Simulation summary

Task: estimate the PBE+D3(BJ) result for Bi₄PO₄Br (C2/m, no. 12).
Answer: calculated VBM–CBM gap 0.45 eV

Q: What does vdW-DF-cx give for Zn₄SSe₂Te (Pmm2, no. 25) (-2% uniaxial strain along [100])?
A: The electron effective mass is 0.11 m_e.

Task: estimate the r²SCAN result for Ta₂B (I4/mcm, no. 140).
Answer: volume 13.6 Å^3/atom
In experiments on it, the volume is 13.56 Å³/atom (diffraction).

Q: What does MACE-MPA-0 (machine-learned potential) give for Ga2AlSb3 (Imm2) (+1% uniaxial strain along [100])?
A: The energy difference ΔE with respect to the unstrained lattice is 0.638 meV/atom and the uniaxial stress (tension positive) is 0.683 GPa.

Q: What does GGA-PBE give for GeHfO4 (Cmmm) (-2.4% uniaxial strain along [001])?
A: The cell parameter a is 6.664 Å, the lattice constant b is 6.745 Å, the unit-cell edge length c is 3.004 Å, the ρ_calc is 7.750 g/cm^3, the mean NN distance is 1.958 Å and the minimum distance from Hf to its nearest neighbors is 2.054 Å.

Task: estimate the GFN1-xTB (tight binding) result for 3R-MoS2 (R3m) (+2.25% biaxial strain in the (0001) plane, other dimensions held) (remark: doubtful: it relaxed to a cell whose proportions differ from the given one's by over 8%; without LO-TO splitting).
Answer: highest-frequency Γ mode without LO–TO splitting 388 cm-1
When unstrained MoS2 (P63/mmc) is measured, the highest zone-centre phonon is 470 cm⁻¹ (300 K, infrared reflectivity).

Q: What does PBE+D3(BJ) give for W₃NbSe₈ (Imm2, no. 44) (-4.5% uniaxial strain along [001])?
A: The volume is 19.5 Å^3/atom.

Task: estimate the GW (G0W0@PBE) result for HfSiO₄ (Cmmm, no. 65).
Answer: calculated smallest direct gap 3.752 eV

Task: estimate the DFT-LDA result for AlPt (R3̄m, no. 166).
Answer: volume 14.3 Å^3/atom

Q: What does GGA-PBEsol give for rock-salt ScN (Fm-3m) (+2.4% biaxial strain in the (001) plane, other dimensions held)?
A: The average DOS within approximately ±0.2 eV of the Fermi level is 0.026 states/eV per atom, the energy difference ΔE with respect to the unstrained lattice is 19.07 meV/atom and the mean in-plane stress (negative in compression) is 10.96 GPa.

Q: What does PET-MAD-S 1.6 (machine-learned potential) give for GaAl₅As₆ (P31m, no. 157)?
A: The volume is 22.9 Å^3/atom.

Task: estimate the GGA-PBEsol result for Fe4MgPb (P-6m2) (at 10 GPa).
Answer: volume 13.3 Å^3/atom

Q: What does GGA-PBEsol give for Sc2InN3 (P-3m1)?
A: The minimum optical phonon frequency ω_min at the Γ point (imaginary modes negative) is 119.8 cm-1 and the average high-frequency dielectric constant is 9.510.

Q: What does MACE-MPA-0 (machine-learned potential) give for SrLi₄P₂ (R3̄m, no. 166)?
A: The enthalpy of formation is -0.84 eV/atom.

Q: What does r²SCAN+D3(BJ) give for Se3Cl2 (P21/c) (+1.2% uniaxial strain along [100])?
A: The electron effective mass is 0.97 m_e.

Task: estimate the r²SCAN result for VTa₃O₁₀ (Pm, no. 6).
Answer: calculated smallest direct gap 1.890 eV

Task: estimate the r²SCAN result for Ge7C (P3m1) (-0.8% biaxial strain in the (0001) plane).
Answer: out-of-plane strain ε_⊥ for the (0001) orientation 0.204 %

Q: What does r²SCAN give for Pb3Cd3STe5 (Pmmm) (remark: doubtful)?
A: The average DOS within approximately ±0.4 eV of the Fermi level is 0.142 states/eV per atom.

Task: estimate the GGA-PBE result for B2 InPd (at 6 GPa).
Answer: volume 17.3 Å^3/atom

Q: What does optB86b-vdW give for Co4TiZrSi4 (C2/m)?
A: The average DOS within approximately ±0.2 eV of the Fermi level is 0.537 states/eV per atom.

Q: What does GGA-PBEsol give for rock-salt LiCl (Fm3̄m, no. 225) (+2% biaxial strain in the (110) plane, other dimensions held)?
A: The minimum optical phonon frequency ω_min at the Γ point (imaginary modes negative) is 166.1 cm-1, the average high-frequency dielectric constant is 3.027 and the isotropically averaged refractive index n(λ → ∞) is 1.740.
Measurements on unstrained LiCl (Fm-3m) find a refractive index of 1.662 (at 589 nm, 298 K). Measurements on unstrained LiCl (rocksalt, Fm-3m) find an electronic permittivity of 2.7 (long-wavelength electronic).

Q: What does GGA-PBE give for ZrAs₂ (Pnma, no. 62) (+1.5% biaxial strain in the (100) plane)?
A: The d_max from As to its first coordination shell is 3.044 Å and the out-of-plane strain ε_⊥ for the (100) orientation is -1.013 %.

Task: estimate the optB88-vdW result for rock-salt ZrN (remark: without LO-TO splitting).
Answer: highest-frequency Γ mode without LO–TO splitting 474 cm-1

Task: estimate the GGA-PBEsol result for Sc₂NF₂Br (P6̄m2, no. 187).
Answer: enthalpy of formation -2.88 eV/atom

Task: estimate the DFT-LDA result for alpha-GaPO4 (P3121) (+1.2% biaxial strain in the (0001) plane).
Answer: calculated smallest direct gap 4.279 eV
Measurements on unstrained GaPO4 (P3121) find a band gap of 7.1 eV.

Task: estimate the PET-OMAD-S (machine-learned potential) result for Pd₂Pt₂GeSi₃ (Pm, no. 6).
Answer: isotropic shear modulus μ (Hill approximation) 59.99 GPa and VRH Young's modulus 160.5 GPa

Q: What does MACE-MPA-0 (machine-learned potential) give for Ti₂SnSrO₆ (P4/mmm, no. 123)?
A: The enthalpy of formation is -2.82 eV/atom.

Q: What does PET-OMat-S (machine-learned potential) give for Fe6CoPt (Amm2)?
A: The enthalpy of formation is -0.05 eV/atom.

Task: estimate the PET-MAD-S 1.6 (machine-learned potential) result for ZnCdSSe (Pmm2, no. 25) (-1.6% uniaxial strain along [001]) (remark: without LO-TO splitting).
Answer: highest-frequency Γ mode without LO–TO splitting 273 cm-1

Task: estimate the SevenNet-l3i5 (machine-learned potential) result for Sn₈NiCo (C222, no. 21).
Answer: bulk elastic modulus 59 GPa

Q: What does GGA-PBEsol give for InN (P6̄m2, no. 187) (started as P-6m2) (remark: doubtful: it includes the strain energy of another functional's geometry)?
A: The relative energy vs. the wurtzite polymorph is 359.1 meV/atom.

Q: What does PET-OMAD-S (machine-learned potential) give for InAgSe₂ (P4/nmm, no. 129) (-3% biaxial strain in the (001) plane)?
A: The energy difference ΔE with respect to the unstrained lattice is 9.782 meV/atom and the mean in-plane stress (negative in compression) is -1.478 GPa.